[DFT-PBEsol] HfZrTi4N6 (space group C2/m, #12): frequency of the lowest Γ-point optical mode (negative values denote imaginary frequencies) = 144.2 1/cm
[Stillinger-Weber (force field)] Hg5Zn3S7Se (space group P3m1, #156), (11-20) in-plane biaxial strain of -1%: E(ε) − E(0) = 1.718 meV/atom, half-trace of the in-plane stress tensor (compression negative) = -1.192 GPa
[PET-OMAD-S (machine-learned potential)] Y4Se3 (space group R-3m): frequency of the lowest Γ-point optical mode (negative values denote imaginary frequencies) = 65.46 1/cm
[PBEsol0] InTe (space group P63/mmc): theoretical smallest direct gap = 1.470 eV [experimental value: InTe (P63/mmc): band gap 1.8 eV (film, 2 layers, scanning tunnelling spectroscopy)]
[DFT (LDA)] Cd4Hg2SSe5 (space group P3m1, #156): cell volume per atom = 26.8 Å3/atom
[DFT-r2SCAN] Pd (space group Fm-3m): density of states N(E) averaged over approximately EF ± 0.2 eV = 2.071 states/eV per atom, average band velocity magnitude at EF = 2.922 10⁵ m/s, arithmetic mean of the Voigt and Reuss shear moduli = 42.44 GPa, E_Hill = 118.4 GPa, elastic stiffness coefficient c11 = 218.6 GPa, elastic stiffness coefficient c12 = 173.6 GPa [experimental value: shear modulus 43 GPa (polycrystal, 298 K, coarse-grained, ultrasonic), Young's modulus 112 GPa, C11 227.1 GPa (cubic, single crystal), C12 173.5 GPa (single crystal)]
[PET-OMAD-S (machine-learned potential)] ZrGeCSi (space group P3m1, #156) (remark: without LO-TO splitting): highest optical phonon frequency at Γ = 632 1/cm
[DFT-PBE] Ag3Co3Sn2 (space group R3m, #160), collinear AFM, moments changing sign from one (10-10) plane to the next: cell volume per atom = 15.9 Å3/atom
[DFT (LDA)] ordered PtS1.5Se0.5 (space group P3m1, #156), constrained to the Sn2S3Se lattice: theoretical smallest direct gap = 0.851 eV
[DFT-r2SCAN] Hf2Sn2S7Se (space group Cm, #8): formation energy = -1.08 eV atom⁻¹
[DFT (LDA)] ordered MoS1.5Te0.5 (space group Imm2, #44), +1.6% axial strain in the [100] direction: average electron effective mass = 0.61 m₀
[DFT (LDA)] YAlB2N4 (space group P3m1): density of states N(E) averaged over approximately EF ± 0.2 eV = 0.387 states/eV per atom